According to r²SCAN+rVV10, Y2HfGeO7 [Cm, no. 8] (under 2.5 GPa pressure) has a V/N of 12.0 A^3/atom. At the DFT (PBE) level, Mn5CoSb9 [P4/n, no. 85] shows a V/N of 20.7 A^3/atom. At the DFT (PBEsol) level, c-Zr3N4 [I-43d, no. 220] shows a V/N of 10.8 A^3/atom. When it is measured, the volume is 10.94 Å³/atom (diffraction). At the DFT (PBE) level, Cu3As [Pm-3m, no. 221] shows a V/N of 13.3 A^3/atom. As measured, Cu3As (P-3c1) has a volume of 13.48 Å³/atom (diffraction). At the DFT (PBEsol) level, WMoN2 [C2/m] shows a V/N of 9.9 A^3/atom. According to MACE-MPA-0 (machine-learned potential), SnSiO4 [P21] (-0.75% uniaxial strain along [001]) has a V/N of 18.7 A^3/atom. At the DFT (r2SCAN) level, In2GaAl3N6 [P3m1, no. 156] shows a V/N of 12.2 A^3/atom. According to PET-OMat-S (machine-learned potential), TiGe2O6 [C222] (at 2.5 GPa) has a V/N of 17.6 A^3/atom. At the DFT (LDA) level, HfSSe [P21/m, no. 11] (uniaxially strained by +1.6% along [001]) shows a V/N of 22.3 A^3/atom. According to SevenNet-l3i5 (machine-learned potential), HgZn5Se6 [Pm, no. 6] ((001) biaxial strain, ε = -1%) has a V/N of 24.5 A^3/atom. According to MACE-MPA-0 (machine-learned potential), Cr3CN2 [P-3m1, no. 164] has a V/N of 8.3 A^3/atom. According to PET-OMat-S (machine-learned potential), TiTaNb2N4 [P4/mmm] (at 4.5 GPa) has a V/N of 10.5 A^3/atom. According to CHGNet 0.3.0 (machine-learned potential), Cd3Hg2Zn2Te7 [R3m, no. 160] ((0001) biaxial strain, ε = +0.75%) has a V/N of 34.6 A^3/atom. According to PET-OMat-S (machine-learned potential), ordered Sn0.5Ge0.5 [Cm, no. 8] ((001) biaxial strain, ε = +1%) has a V/N of 24.1 A^3/atom. According to DFT (r2SCAN), Ru7Rh2Pt5 [P3m1] (+0.8% biaxial strain in the (10-10) plane) has a V/N of 14.4 A^3/atom. At the MACE-MPA-0 (machine-learned potential) level, ordered GeSe0.25Te0.75 [P4/mmm, no. 123] shows a V/N of 26.0 A^3/atom.